According to GGA-PBEsol, rhenium on the silicon site (ReSi) in tetragonal tribarium silicate (space group No. 140) (1 in 4) has a total magnetization of the cell of 1 μB and a largest on-site spin moment of 0.345 μB.
According to HSE, the (100) surface of Nb2Au (space group P4/nmm) (10.1 Å film) (remark: doubtful: it includes the strain energy of another functional's geometry) has a surface energy σ of 2.24 J/m2.
According to r2SCAN+SOC, tetragonal AuAg5 (space group No. 123) has a calculated band-gap energy of 0.00 eV.
At the LDA level, a neutral vacancy on the zinc sublattice (VZn) (next to 6 Ga and 4 Zn) in monoclinic LaZn5Ga7 (space group No. 5) (26-atom cell, from the pure elements) (remark: doubtful: it includes the strain energy of another functional's geometry) shows a ΔE_f of 0.09 eV.
At the r²SCAN level, vanadium on the zirconium site in tetragonal HfZrMoZn (space group No. 99) (1 in 8) shows a DOS near E_F (about ±0.4 eV) of 0.808 states/eV per atom.
At the LDA level, a 2D form of trigonal PbZnTe2 (space group No. 156) (1 layer) (remark: doubtful) shows an E_vac − E_VBM of 5.76 eV.
According to SevenNet-0 (machine-learned potential), TaTi3Mn8Al4 (space group Pm-3m) has a polycrystalline shear modulus in the Voigt-Reuss-Hill approximation of 73.26 GPa, a Young's modulus (Voigt–Reuss–Hill average) of 195.4 GPa, a max. Γ phonon freq. (computed cell) of 340.8 1/cm, an alloy formation enthalpy from the Fm-3m parent compounds TiMn2Al and TaMn2Al of -11.17 meV atom⁻¹, a Hill-averaged Poisson ratio of 0.334 and a longitudinal acoustic velocity (polycrystalline average) of 6.561 km s⁻¹.
According to HSE, selenium on the silicon site (SeSi) in C-type lutetium pyrosilicate (1 in 6) has a calculated max. energy gap near E_F of 5.433 eV and a calculated gap between the highest occupied and lowest unoccupied levels of 5.433 eV. When undoped Lu2Si2O7 (C2/m) is measured, the optical gap is 7.15 eV (10 K, exciton peak in synchrotron VUV luminescence excitation).